## MoP (molybdenum phosphide) (I41md)
GGA-PBEsol results
atomic volume: 14.2 Å³/atom
expt.: MoP (P-6m2): volume = 14.35 Å³/atom (diffraction)

## Hg2MgO3 (Cmc21)
GGA-PBEsol results
atomic volume: 15.4 Å³/atom

## Ru3PtZn (C2/c)
GGA-PBEsol results
atomic volume: 13.6 Å³/atom

## BaAsP2 (P-1)
HSE results
atomic volume: 25.8 Å³/atom

## BaAg2Al2 (P4/nmm)
GGA-PBEsol results
atomic volume: 22.8 Å³/atom

## HfMg3Pd6Ti2 (Cmmm)
r²SCAN results
atomic volume: 16.5 Å³/atom

## ZrTi2WC4 (C2/m)
PET-OMat-S (machine-learned potential) results
atomic volume: 10.9 Å³/atom

## CaCu2Pd2Zn2 (Imm2)
GGA-PBEsol results
atomic volume: 15.3 Å³/atom

## As3Se2 (C2/m)
rev-vdW-DF2 results
atomic volume: 22.2 Å³/atom

## Co5IrNi (Cm)
SevenNet-l3i5 (machine-learned potential) results
atomic volume: 11.7 Å³/atom

## Fe2P2Sr (I4/mmm)
GGA-PBEsol results
atomic volume: 15.8 Å³/atom

## La2FeCoO6 (R-3)
GGA-PBEsol results
atomic volume: 11.2 Å³/atom

## Ba2BiKO5 (Immm)
GGA-PBEsol results
atomic volume: 18.5 Å³/atom

## AlCuY (P-62m)
PET-OMat-S (machine-learned potential) results
atomic volume: 19.1 Å³/atom

## LaPt4 (I4/mmm)
r²SCAN results
atomic volume: 19.2 Å³/atom

## Mg5In2Ga (I4/mmm)
PET-OMAD-S (machine-learned potential) results
atomic volume: 21.3 Å³/atom